{"compound": "rhombohedral Bi2BeCs4", "space_group": "R-3m, No. 166", "method": "WC", "enthalpy of formation [eV atom⁻¹]": -0.31}
{"compound": "tetragonal Co2CsP2", "space_group": "I4/mmm, No. 139", "system": "-0.8% [001] uniaxial strain", "method": "DFT-HSE06", "lowest zone-center optical phonon frequency (negative if imaginary) [cm^-1]": 74.55}
{"compound": "tetragonal GaB2N2P", "space_group": "I-4m2, No. 119", "system": "ε_biax = -0.5% in the (110) plane", "method": "SCAN", "calculated minimum direct energy gap [eV]": 1.171}
{"compound": "RbBaSrO6Br", "space_group": "R3m", "method": "DFT-r2SCAN", "remark": "doubtful: two programs disagree under PBEsol", "calculated minimum direct energy gap [eV]": 1.676}
{"compound": "Ca2AgAuO4", "space_group": "C2/m", "method": "DFT-r2SCAN", "static dielectric constant": 15.9}
{"compound": "tetragonal Li2SrO2", "space_group": "I4_1/amd, No. 141", "method": "SevenNet-l3i5 (machine-learned potential)", "polycrystalline shear modulus in the Voigt-Reuss-Hill approximation [GPa]": 36.86, "Hill Young's modulus EH [GPa]": 93.25, "elastic tensor component C11 [GPa]": 104.4, "elastic tensor component C12 [GPa]": 25.36, "elastic tensor component C13 [GPa]": 49.72, "elastic tensor component C33 [GPa]": 163.3}
{"compound": "tetragonal Mg5SeTe4", "space_group": "I-4m2, No. 119", "method": "DFT-HSE06", "calculated minimum direct energy gap [eV]": 3.080}
{"compound": "hexagonal Ga2S3", "space_group": "P6_1, No. 169", "system": "ε_biax = +2% in the (11-20) plane", "method": "DFT-r2SCAN", "volume [Å^3/atom]": 22.6, "observed": "unstrained Ga2S3 (Cc): volume 21.34 Å³/atom (294 K, diffraction)"}
{"compound": "tetragonal ZrHf2CN2", "space_group": "I4mm, No. 107", "method": "DFT-r2SCAN", "volume [Å^3/atom]": 12.1}
{"compound": "tetragonal AlB2N3", "space_group": "P-4m2, No. 115", "system": "ε_biax = +0.5% in the (001) plane", "method": "r2SCAN+D3(BJ)", "volume [Å^3/atom]": 7.3}
{"compound": "cubic ZnSe", "space_group": "Fm-3m, No. 225", "system": "+3% (001) biaxial strain, out-of-plane dimension fixed", "method": "WC", "N(E) within ~0.2 eV of EF [states/eV per atom]": 0.393, "average Fermi velocity [10⁵ m/s]": 4.498}
{"compound": "Bi4SeTe5", "space_group": "C2/m", "method": "DFT (LDA)", "volume [Å^3/atom]": 33.5}